Calculated properties

formula  space group  case  functional  remark  result  experiment
BiPd  Cmc21  -  WC  -  density of states N(E) averaged over approximately E_F ± 0.4 eV 0.472 states/eV per atom  -
orthorhombic ordered Hf2.5Zr2.5Pt3  Amm2  -  r²SCAN  -  length of lattice vector a 5.334 Å; b 14.25 Å; length of lattice vector c 8.200 Å; density ρ 13.43 g cm⁻³; average nearest-neighbor distance 2.771 Å; min. Zr–1NN distance 2.665 Å  -
monoclinic WMo5  P2/m  -  BLYP  -  mean atomic volume 16 Å^3/atom  -
tetragonal Li4CaN2  I41/amd  -2.4% biaxial strain in the (001) plane  PBE+D3(BJ)  -  mean atomic volume 12 Å^3/atom  -
hexagonal LiAlPF  P63mc  -  PBEsol  -  harmonic average of the effective mass of holes over crystal directions 0.279 m0  -
monoclinic CdMnTe2  Cm  -  SevenNet-l3i5 (machine-learned potential)  -  mean atomic volume 34 Å^3/atom  -
Y2InGaO6  P-6m2  +1% uniaxial strain along [1-100]  PET-OMat-S+D3(BJ) (machine-learned potential)  -  strain energy 0.669 meV per atom; uniaxial normal stress (compression negative) 1.554 GPa  -
monoclinic Cd3Se3O10  P21  -  PBEsol  -  E_f -1.0 eV per atom  -
anatase titanium dioxide  I41/amd  started as anatase  Buckingham (force field)  -  mean atomic volume 11 Å^3/atom  volume = 11.37 Å³/atom (298 K, diffraction)
monoclinic Gd4Pd4Ga2Si  C2/c  -  PBE+U  -  mean atomic volume 21 Å^3/atom  -
monoclinic CdHg5Te6  C2  -  LDA  -  E_f -0.1 eV per atom  -
BiSbSe3  R3m  -  PBE+D4  -  mean atomic volume 27 Å^3/atom  -
Hg2Zn2SSe3  Pm  -  SevenNet-l3i5 (machine-learned potential)  -  polycrystalline shear modulus in the Voigt-Reuss-Hill approximation 16.27 GPa; E_VRH 44.06 GPa; Poisson's ratio (Hill) 0.354; polycrystalline longitudinal sound velocity 3.367 km s⁻¹; transverse sound velocity v_t of the polycrystalline aggregate 1.602 km s⁻¹; Debye temperature from elastic constants 180.6 K  -
MgO  R-3m  -  PBEsol  -  mean atomic volume 9 Å^3/atom  MgO (Fm-3m): volume = 9.31 Å³/atom (296 K, diffraction)
tetragonal BaCdSb2  I4/mmm  -4.5% biaxial strain in the (001) plane, other dimensions held  r²SCAN  -  strain energy 50.25 meV per atom; ⟨σ_∥⟩ (tension positive) -6.061 GPa  -
ω-zirconium  P6/mmm  -  SCAN  -  computed band gap 0.0 eV  band gap = 0 eV (ω, a metal, no gap)
rhombohedral Hg2AsI  R3m  +0.8% biaxial strain in the (0001) plane  PBEsol  -  mean atomic volume 34 Å^3/atom  -
orthorhombic SrInSn  Pnma  -  r2SCAN+D3(BJ)  -  density of states N(E) averaged over approximately E_F ± 0.4 eV 0.348 states/eV per atom  -
In2Ga3AsN4  P1  -  PBEsol  -  computed smallest valence-to-conduction band gap at the same k-point 0.216 eV  -
hexagonal aluminum phosphide  P-6m2  -  PBE  -  mean atomic volume 17 Å^3/atom  -
WO3  Pm-3m  -3% biaxial strain in the (110) plane  LDA  -  strain energy 38.11 meV per atom; ⟨σ_∥⟩ (tension positive) -15.96 GPa  -
trigonal titanium disulfide  P-3m1  -  optB88-vdW  -  lowest q = 0 optical phonon frequency ν_opt (minus sign if imaginary) 120.8 cm⁻¹  -
Sr2Pd4As2SbP  P4mm  +1.6% biaxial strain in the (100) plane  PBE  -  density of states N(E) averaged over approximately E_F ± 0.2 eV 0.451 states/eV per atom; strain energy 4.640 meV per atom; ⟨σ_∥⟩ (tension positive) 2.260 GPa  -
tetragonal selenium dioxide  P43212  -  PBEsol  -  mean atomic volume 14 Å^3/atom  SeO2 (P42/mbc): volume = 14.75 Å³/atom (286 K, diffraction)
rhombohedral HfMoCSi  R3m  -  PET-OMat-S (machine-learned potential)  -  elastic stiffness c44 23.99 GPa; Poisson's ratio (Hill) 0.395; polycrystalline longitudinal sound velocity 5.041 km s⁻¹; transverse sound velocity v_t of the polycrystalline aggregate 2.101 km s⁻¹; Debye temperature from elastic constants 291.4 K  -
trigonal Ti2CrCN2  P3m1  -  MACE-MPA-0 (machine-learned potential)  -  polycrystalline shear modulus in the Voigt-Reuss-Hill approximation 158.5 GPa; E_VRH 394.9 GPa; elastic stiffness c11 472.9 GPa; elastic stiffness c12 155.8 GPa; elastic stiffness c13 156.6 GPa; elastic stiffness c33 445.0 GPa  -
half-Heusler MgCuSb  -  -1.5% biaxial strain in the (001) plane  PBEsol  -  mean atomic volume 19 Å^3/atom  unstrained MgCuSb (F-43m): volume = 19.55 Å³/atom (diffraction)
trigonal CaZn2P2  P-3m1  -2% uniaxial strain along [0001]  PBEsol+D3(BJ)  -  mean atomic volume 18 Å^3/atom  unstrained CaZn2P2 (P-3m1): volume = 19.31 Å³/atom (diffraction)
trigonal magnesium arsenide  P-3m1  on the lattice of Mg3Sb2  PBE+D3  without LO-TO splitting  highest Γ-point phonon frequency 227 cm⁻¹  -
monoclinic ordered Sn0.1Si0.4Ge0.5  Cm  -  r²SCAN  -  computed band gap 0.5 eV  -
tetragonal NaPb3  P4/mmm  -  PBEsol  -  density of states N(E) averaged over approximately E_F ± 0.4 eV 0.419 states/eV per atom; elastic stiffness c44 13.75 GPa; Γ-point frequency of the computational cell's topmost phonon branch 146.6 cm⁻¹; Poisson's ratio (Hill) 0.396; polycrystalline longitudinal sound velocity 2.306 km s⁻¹; transverse sound velocity v_t of the polycrystalline aggregate 0.959 km s⁻¹  -
Li2SiO3  Cmc21  -0.8% biaxial strain in the (100) plane  LDA  -  electron band mass 0.57 m0  -